Calculated properties

With PET-OMAD-S (machine-learned potential), we obtain for chromatite (CrCaO4) a volume per atom of 13.5 Å3/atom. In the lab, it shows a volume of 13.89 Å³/atom (diffraction).